Calculated properties

Q: What does DFT (PBEsol) give for monoclinic Li2HgSiS2Se2 (C2, #5)?
A: The atomic volume is 22.2 Å³/atom.

Task: estimate the SevenNet-0 (machine-learned potential) result for chalcopyrite copper indium ditelluride.
Answer: atomic volume 31.2 Å³/atom
In experiments on it, the volume is 29.33 Å³/atom (diffraction).

Task: estimate the DFT (r2SCAN) result for spinel ZnTi2O4 ((111) in-plane biaxial strain of +1%).
Answer: atomic volume 10.9 Å³/atom

Task: estimate the DFT (r2SCAN) result for Ti3NbC3 (Cmcm).
Answer: atomic volume 11.7 Å³/atom

Task: estimate the SCAN result for trigonal CsSnPBr6 (P312, #149).
Answer: atomic volume 40.3 Å³/atom

Task: estimate the rev-vdW-DF2 result for trigonal NbPt2SSe5 (P3m1, #156).
Answer: atomic volume 21.2 Å³/atom

Task: estimate the DFT (r2SCAN) result for orthorhombic SrCuF4 (Cmcm, #63).
Answer: atomic volume 13.5 Å³/atom
Experimentally, SrCuF4 (I4/mcm) has a volume of 14.16 Å³/atom (diffraction).

Q: What does DFT (PBEsol) give for rhombohedral LiIrGe2O6 (R3, #146)?
A: The atomic volume is 9.7 Å³/atom.

Task: estimate the MACE-MPA-0 (machine-learned potential) result for orthorhombic Zr2Ti4GeAs2 (Amm2, #38) (1.5 GPa).
Answer: atomic volume 17.4 Å³/atom

Q: What does DFT (PBEsol) give for monoclinic V3SnGe5 (C2, #5)?
A: The atomic volume is 15.1 Å³/atom.

Q: What does DFT (PBEsol) give for trigonal TaNb6WC4 (P3m1, #156) (2 GPa)?
A: The atomic volume is 13.5 Å³/atom.

Q: What does rev-vdW-DF2 give for trigonal Nb2VSe4Te2 (P3m1, #156)?
A: The atomic volume is 23.6 Å³/atom.